Tb7RhI12 (R-3)
functional: HSE06
remark: 4f levels left out
computed lowest direct bandgap: 0.70 eV

In3SbSe2 (I4/mmm)
functional: Eliashberg theory (on r2SCAN's linear response, with PBEsol's spin-orbit correction)
r2SCAN superconducting coherence length in the clean limit, including any spin-orbit correction: 221 nm
λ⟨ω²⟩ (r2SCAN, with any SOC correction): 88 meV²
logarithmic moment ω_log of the Eliashberg spectral function at the r2SCAN level, after any spin-orbit correction: 9.5 meV

CuHg2BS4 (I-4), (100) surface
functional: r2SCAN
surface energy γ: 0.30 J m-2

epsilon-NiIn (P6/mmm)
functional: r2SCAN
formation energy: -0.22 eV/atom
experiment: formation enthalpy -47.35 kJ/mol (298.15 K, experimental value quoted from Schmid)

CuAu-ordered CuInS2 (P-4m2)
functional: strained cells' levels (r2SCAN, without spin-orbit coupling)
deformation potential Ξ of the conduction band: 4.9 eV

ω-RhCu2Al7
functional: r2SCAN
shear modulus: 75 GPa
Young modulus: 188 GPa

caesium silver indium chloride double perovskite (110) surface (Fm-3m)
functional: r2SCAN
surface energy γ: 0.23 J m-2

Zr2RhCu (P21/m)
functional: r2SCAN
bulk elastic modulus: 143 GPa

Mg2Sn2As3P (C2)
functional: r2SCAN, averaged at 300 K, over all directions
⟨m_h*⟩: 0.51 m_e

BaZn(BO3)F (P-6)
functional: r2SCAN
optical permittivity ε_opt: 2.90
frequency of the softest optical mode at the Brillouin-zone center: 119 cm⁻¹
highest Γ-point phonon frequency including LO–TO splitting: 1348 cm⁻¹
average polar-mode frequency ⟨ω⟩: 155 cm⁻¹

Mg2HgZnS4 (I-42m)
functional: DD-r2SCANH with spin-orbit coupling
computed band gap: 3.40 eV

Ag2ZnSiTe4 (I-42m)
functional: r2SCAN's bands fitted to HSE06's (with spin-orbit coupling)
HSE06+SOC band gap of the bands used: 0.88 eV

RhSbS (P213)
functional: HSE06 with spin-orbit coupling where it matters, over all directions
electron band mass: 2.16 m_e

EuAl2S4 (europium thioaluminate) (Fddd)
functional: HSE06
computed lowest direct bandgap: 2.94 eV

KNd2S3 (0001) surface (P63/mmc)
functional: r2SCAN
workfunction: 1.54 eV

Ti4CuN2 (Cmcm)
functional: r2SCAN
bulk elastic modulus: 205 GPa

TiWRe (P4mm)
functional: r2SCAN
formation energy: -0.29 eV/atom

PdAg5 (151) surface (Cmmm)
functional: r2SCAN
surface energy γ: 1.10 J m-2

Mg3MoN4 (Pmn21), gap: G0W0, wavelength: 193, period: 100, width: 30, height: 150
functional: r2SCAN with the gap of G0W0 from r2SCAN, with independent particles
real part of the film's complex refractive index at 193 nm: 2.57
imaginary refractive index k of the film at 193 nm: 0.93

Sr5Si7 (P21/m)
functional: r2SCAN+rVV10
bulk elastic modulus: 48 GPa

Pr4As3Se (Cmmm)
functional: r2SCAN
remark: 4f moments left out
net magnetic moment μ: 0.00 Bohr magnetons per atom

SbO(AsO4) (P212121)
functional: r2SCAN
formation energy: -1.39 eV/atom

CaCuV2O7 (P21/c)
functional: r2SCAN+U
net magnetic moment μ: 0.00 Bohr magnetons per atom

Sc2IrIn (001) surface (P4/mmm)
functional: r2SCAN
surface energy γ: 1.38 J m-2

AgCuTiTe3 (C2/m)
functional: HSE06
computed band gap: 0.53 eV

Y2CTe (P63/mmc)
functional: HSE06
phonon mean-free-path at a normalised accumulated thermal conductivity of 0.5 at 300 K (Peierls–Boltzmann equation, HSE06): 16.0 nm
HSE06-BTE ratio of four-phonon to total scattering for heat-conducting modes at T = 300 K: 6.7 %
HSE06 gain in phonon thermal conductivity at 300 K on removing isotope scattering: 1.8 %

anatase titania (I41/amd)
functional: DD-r2SCANH
computed band gap: 3.94 eV
experiment: band gap 3.2 eV (anatase, bulk)

La2Ni4AlSi3 (P-4m2)
functional: r2SCAN
bulk elastic modulus: 125 GPa

ZrMo3N4 (Pm-3m)
functional: r2SCAN, for the best-conducting or the mean polarisation
remark: above a zero of ε1 at 2.87 eV that is too damped to count
lowest plasmon energy ħω_p (highest-conductivity or averaged polarization): 12.62 eV

CuBe2GaTe4 (111) surface (I-42m)
functional: r2SCAN+rVV10
remark: may be polar
surface energy γ: 0.68 J m-2

BeCN2 (I-4m2)
functional: TASK
computed E_g^dir − E_g (TASK): 0.55 eV

Zn3Cr3O8 (C2/m)
functional: HSEsol
ρ: 5.64 g/cc
energy relative to competing phases: 47 meV per atom